Simulation summary

r2SCAN+SOC run on chalcopyrite MgSiP2 (space group I-42d) finished: calculated E_g = 1.61 eV [measured: band gap = 2.34 eV (chalcopyrite, UV-vis-NIR transmittance)]
DFT-PBEsol run on Cu2 Mg1 Se4 Si1 (space group #121) finished: Debye temperature derived from elastic moduli = 268.5 K
TASK run on H12 O9 Te1 Zn1 (space group #146) (remark: doubtful) finished: electron effective mass = 2.23 m₀
WC run on AgCuSn (space group I4/mmm) finished: near-Fermi-level density of states (DOS, window half-width ≈ 0.2 eV) = 0.325 states/eV per atom
MS1 run on KAg3CdC6N6 (space group P312) finished: electron effective mass = 0.61 m₀
DFT (r2SCAN) run on Mg3 Nb2 O8 (space group #12) finished: min. Mg–1NN distance = 2.069 Å, d_max from Mg to its first coordination shell = 2.095 Å
hybrid DFT (HSE06) run on beta-magnesium pyrovanadate, (001) biaxial strain, ε_∥ = +3%, ε_⊥ = 0 (remark: doubtful) finished: electron effective mass = 3.51 m₀
DFT-PBEsol run on MnNi5Fe2 (space group I4/mmm), -3% biaxial strain in the (001) plane (remark: doubtful) finished: E_strain = 17.92 meV atom⁻¹
SevenNet-l3i5+D3(BJ) (machine-learned potential) run on Pb2ZrSnO6 (space group Pmm2), +2% biaxial strain in the (001) plane finished: E_strain = 8.820 meV atom⁻¹, mean biaxial stress (tension positive) = 4.784 GPa
r2SCAN+rVV10 run on USi3 (space group Pm-3m) finished: near-Fermi-level density of states (DOS, window half-width ≈ 0.2 eV) = 0.674 states/eV per atom, mean magnitude of the group velocity on the Fermi surface = 4.702 10⁵ m/s
DFT (LDA) run on Mg2MnCl6 (space group C2/m), spins alternating (010) planes finished: largest local spin magnetic moment μ_spin = 4.574 Bohr magnetons
hybrid DFT (HSE06) run on Al2 In3 P1 Sb4 (space group #5), +1.5% biaxial strain parallel to (001) finished: electron effective mass = 0.06 m₀
r2SCAN+D3(BJ)-ATM run on S2 Se2 V1 W1 (space group #164) finished: cell volume per atom = 19.2 Å^3/atom
DFT (r2SCAN) run on Cu2 Se5 Sr2 Zr1 (space group #12) finished: calculated smallest direct gap = 0.345 eV
DFT (r2SCAN) run on Ta3P4 (space group Immm) finished: enthalpy of formation = -0.68 eV per atom
DFT (r2SCAN) run on In2 Rh1 (space group #140) finished: K_0 = 42 GPa
LAK run on Al1 As2 B3 N2 (space group #6) finished: directionally averaged hole effective mass (harmonic mean) = 0.303 m₀
HSE06+D3 run on C10H6Se2 (space group P-1) finished: electron effective mass = 1.42 m₀
BEEF-vdW run on Co2 Fe1 Pt5 (space group #65) finished: near-Fermi-level density of states (DOS, window half-width ≈ 0.2 eV) = 1.101 states/eV per atom, spin polarization near the Fermi level = -49.10 %, largest local spin magnetic moment μ_spin = 3.003 Bohr magnetons
DFT (r2SCAN) run on Ti3VPt2Si3 (space group P3m1) finished: enthalpy of formation = -0.23 eV per atom
RPA@r2SCAN run on Nb4Cu3 (space group P6/mmm) finished: enthalpy of formation = 0.03 eV per atom
DFT-PBEsol run on Cr4 Ga1 Se4 Te4 (space group #216) finished: crystallographic density D_x = 6.723 g/cm3, mean distance to the closest neighbouring atom = 2.404 Å, unit-cell edge length a = 10.29 Å, mean distance d_avg of the 3 nearest atoms from the Cr site = 2.347 Å
r2SCAN+rVV10 run on At2 Zn1 (space group #186) finished: cell volume per atom = 34.8 Å^3/atom
DFT (LDA) run on Al1 Rh1 Ru1 Ti1 (space group #216), -1.2% biaxial strain parallel to (110) finished: cell volume per atom = 13.2 Å^3/atom
DFT (r2SCAN) run on WCo6 (space group I4/mmm) finished: crystallographic density D_x = 10.97 g/cm3, mean distance to the closest neighbouring atom = 2.472 Å, unit-cell edge length a = 2.571 Å, c = 24.61 Å, mean distance d_avg of the 8 nearest atoms from the Co site = 2.482 Å
DFT (r2SCAN) run on Sc2TeS (space group R3m), +2% biaxial strain in the (10-10) plane finished: unit-cell edge length a = 3.796 Å, c = 20.60 Å, crystallographic density D_x = 4.758 g/cm3, mean distance to the closest neighbouring atom = 2.687 Å, min. Te–1NN distance = 2.963 Å, d_max from Te to its first coordination shell = 3.024 Å
rVV10 run on C14H8O2 (space group #14), at a pressure of 1 GPa finished: electron effective mass = 2.45 m₀
DFT (r2SCAN) run on Ge1 Li2 S4 Sn1 (space group #8) finished: enthalpy of formation = -0.90 eV per atom
DFT (LDA) run on copper(II) molybdate (space group #125) finished: magnetic moment per atom = 0.00 μB/atom
hybrid DFT (HSE06) run on Al1 Y1 (space group #63) (remark: doubtful: it relaxed to a cell whose proportions differ from the given one's by over 8%) finished: transverse sound velocity v_t of the polycrystalline aggregate = 2.456 km s⁻¹, Debye temperature derived from elastic moduli = 277.7 K
DFT (r2SCAN) run on Ga2 Rh1 (space group #225) finished: K_0 = 135 GPa
HSE12 run on Ag1 Al1 Hf1 Ni1 (space group #216) finished: cell volume per atom = 15.7 Å^3/atom